At the LDA level, Fe7Sn [I4/mmm, No. 139] shows a density of states within about 0.2 eV of the Fermi energy of 1.070 states/eV per atom, a spin polarisation in the vicinity of the Fermi level of 8.86 %, a maximum atom-resolved spin moment of 2.431 Bohr magnetons, a magnetocrystalline anisotropy K per atom (K > 0 for an easy axis) of -0.022 meV atom⁻¹, a MAE per unit volume (positive for easy-axis anisotropy) of -0.311 MJ/m³ and an orbital part of the moment on the most strongly magnetic element of 0.051 Bohr magnetons.
According to mBEEF, Ti3Co5 [P4/mmm, No. 123] (remark: doubtful: it includes the strain energy of another functional's geometry) has an E_form of -0.44 eV per atom.
At the HSE06 level, ZrTaV4 [I-4m2, No. 119] (remark: doubtful: the average over energy may be far from the value at the Fermi level itself, and can even change the other way) shows a density of states within about 0.4 eV of the Fermi energy of 1.232 states/eV per atom.
According to AM05, MnTi2Se4 [C2/m] (spins 120° spiral) has a maximum atom-resolved spin moment of 3.562 Bohr magnetons and an energy difference ΔE with respect to the FM-initialised solution of 27.15 meV per Mn atom.
According to PBEsol, zinc(II) oxide (ZnO) [R3m, No. 160] has a calculated direct gap Eg,dir of 0.643 eV. Measurements on ZnO (P63mc) find a band gap of 3.2 eV (300 K).
According to SevenNet-l3i5 (machine-learned potential), InAl2GaSb3As [Pm] (+2% biaxial strain in the (001) plane, other dimensions held) has a strain energy of 7.113 meV atom⁻¹ and a mean biaxial stress (tension positive) of 1.810 GPa.
According to PBEsol, PbHg3Te4 [Amm2] (Imm2 order) has a density ρ of 7.313 g/cm³, a mean distance to the closest neighbouring atom of 2.866 Å, a lattice parameter a of 4.665 Å, a cell length b of 9.619 Å and a length of lattice vector c of 13.35 Å.
According to MACE-MPA-0 (machine-learned potential), Ca3Al3Sn2SbO14 [P321] has a Voigt–Reuss–Hill shear modulus of 23.29 GPa, an E_Hill of 64.46 GPa, an elastic stiffness c11 of 109.3 GPa, an elastic stiffness c12 of 81.63 GPa, an elastic stiffness c13 of 66.61 GPa and an elastic stiffness c33 of 201.6 GPa.
At the HSE06 level, platinum dialuminide (PtAl2) [I4/mmm, No. 139] (remark: doubtful: it includes the strain energy of another functional's geometry) shows an E_form of -0.85 eV per atom. Experimentally, PtAl2 (Fm-3m) has a formation enthalpy of -252 kJ/mol (quoted from the de Boer and Pretorius compilations).
At the HSE06 level, BaCrS2 [P4/nmm] (spins 90° spiral) shows a maximum atom-resolved spin moment of 3.482 Bohr magnetons.
At the r2SCAN+D3(BJ) level, C7H8Se [P2_1, No. 4] shows a lowest q = 0 optical phonon frequency ν_opt (minus sign if imaginary) of 26.45 cm⁻¹.
According to HSE06, NbIrPb [F-43m, No. 216] has a calculated direct gap Eg,dir of 1.908 eV, a Voigt–Reuss–Hill shear modulus of 66.09 GPa, an E_Hill of 176.8 GPa, an elastic stiffness c11 of 271.3 GPa, an elastic stiffness c12 of 136.6 GPa and an elastic stiffness c44 of 65.25 GPa.